Computed values

PBEsol run on Hf₂ZrTiO₈ (P1) finished: ε(0) = 22
r2SCAN run on BaS₂ (C2/c) finished: average volume per atom = 30 Å³/atom [expt.: volume 29.04 Å³/atom (diffraction)]
PBEsol run on rock salt AlN finished: maximum zone-centre phonon frequency ω_max of the modelled cell = 713.4 cm^-1
AM05 run on Mo₂CuNiAl₈ (P4/mmm), V_Mo⁰ defect (next to 8 Al and 2 Ni), vs. pure elements, 24 atoms/cell (remark: doubtful: it includes the strain energy of another functional's geometry) finished: E_f = 3.1 eV
PBEsol run on Fe2Ni (P-3m1), (10-11) surface, 4.0 Å film finished: net magnetization = 2.1 μ_B/atom
PBE run on TiO₂ (Pnma), N_O defect (2-fold site), 1-in-16 replacement (remark: doubtful) finished: cell spin magnetic moment = 1 μB
PBEsol run on CuZr₂ (C2/m) finished: density of states N(E) averaged over approximately EF ± 0.4 eV = 1.008 states/eV per atom
PET-OMAD-S (machine-learned potential) run on In3P2As (I-4m2) (remark: without LO-TO splitting) finished: highest optical phonon frequency at Γ = 314 cm^-1
LDA run on alpha-Hg₃S₂Cl₂, Se_Cl defect, x_Se = 12.5% finished: cell spin magnetic moment = 0.998 μB, largest local magnetic moment (spin contribution) = 0.405 μB
r2SCAN run on (112̄0) InAlPAs surface (R3m), film thickness 6.1 Å finished: theoretical min. direct gap = 0.777 eV
PBE run on Sr₂HfRuO₆ (I4/m), Cl_O defect (6-fold site), x_Cl = 16.7% finished: cell spin magnetic moment = 0.975 μB, largest local magnetic moment (spin contribution) = 0.705 μB
PBE run on paraelectric CsH₂PO₄ finished: mean separation ⟨d⟩ between cesium and its 4 closest neighbors = 3.220 angstrom
PBEsol run on W₃MoO₁₂ (Pmm2), Ta_W defect (site 2 of 2), 1-in-6 replacement finished: a-axis lattice constant = 5.332 angstrom, lattice constant b = 10.65 angstrom, unit-cell edge length c = 3.956 angstrom, ⟨dNN⟩ (dopant site, 5-fold coordination) = 1.934 angstrom, ΔV/V (per-atom volumes) = 1.033 %
PBEsol run on Mg2Pb2SSe3 (P1), neutral Se-on-S antisite (next to 2 Mg and 4 Pb), 32-atom cell, from the pure elements finished: E_f = 0.1 eV
MEAM (force field) run on (001) cubic TiC surface, film thickness 6.4 Å finished: γ_surf = 3.0 J/m² [expt.: TiC (Fm-3m): mean surface energy 1.19 J/m² (face)]
PBE run on (100) Hf₄TiC₅ surface (C2/m), film thickness 9.3 Å finished: work function = 3.8 eV
PW91 run on Sc₃AlInN₅ (Imm2) (remark: doubtful: it includes the strain energy of another functional's geometry) finished: energy of mixing ΔE_mix (reference states: Sc₃In₂N₅ and Sc₃Al₂N₅, both in space group Immm) = 10.73 meV/atom
HSE06@PBE run on Hf₃SSe₅ (R3), 2D slab, 1-layer finished: valence band maximum below the vacuum level = 6.1 eV
PBEsol run on (110) Pb₄SnSe₅ surface (I4/mmm), film thickness 6.1 Å finished: valence band maximum below the vacuum level = 4.2 eV
PBEsol run on (010) CsRbCu₂O₄ surface (Amm2), film thickness 5.1 Å finished: electron affinity (EA) = 2.1 eV
PBEsol run on Re₂WMoO₁₂ (P4mm) finished: ΔHf = -1.9 eV per atom
r2SCAN run on (112̄0) TiAl₄ surface (R3̄m), film thickness 4.4 Å finished: work function = 4.0 eV
PBEsol run on Lu₂ScAlO₆ (R3) finished: a-axis lattice constant = 5.354 angstrom, calculated density = 7.404 g/cm³, avg. NN distance rNN = 2.006 angstrom, mean separation ⟨d⟩ between scandium and its 6 closest neighbors = 2.143 angstrom
PBE run on Fe₈CN (Fm3̄m), V_N⁰ defect, 40-atom supercell finished: average outward breathing displacement of the defect's nearest neighbours = -0.074 angstrom, max. displacement of host atoms = 0.074 angstrom
PBE run on InGaAlAs₃ (Imm2) (remark: without LO-TO splitting) finished: highest optical phonon frequency at Γ = 348 cm^-1
PBE run on Sc4AlN5 (C2/m) finished: shortest interatomic contact = 2.150 angstrom
PBEsol run on NaInSe₂ (R3̄m), P_Se defect, 1-in-14 replacement finished: a-axis lattice constant = 3.940 angstrom, unit-cell edge length c = 21.05 angstrom, ⟨dNN⟩ (dopant site, 6-fold coordination) = 2.816 angstrom, ΔV/V (per-atom volumes) = -0.494 %
PBE run on (100) Hf₂GaSi surface (Pmn2₁), film thickness 3.7 Å finished: work function = 4.0 eV
PBE run on (100) R-Nb₂O₅ surface, film thickness 6.5 Å finished: valence band maximum below the vacuum level = 5.8 eV [expt.: Nb2O5 (phase not stated): ionisation energy 7.79 eV]
HSEsol run on WMoS3Se (Pm), sheet, 2 layers (remark: doubtful) finished: electron affinity (EA) = 4.5 eV
PBE+D3(BJ) run on gamma-GaSe (R3m), V_Ga⁰ defect (site 1 of 2), (0001)-oriented, in-plane biaxial strain of +2%, supercell size 64 atoms finished: average outward breathing displacement of the defect's nearest neighbours = -0.571 angstrom, max. displacement of host atoms = 1.207 angstrom
r2SCAN run on MgPbSeTe (R3m) finished: theoretical min. direct gap = 1.427 eV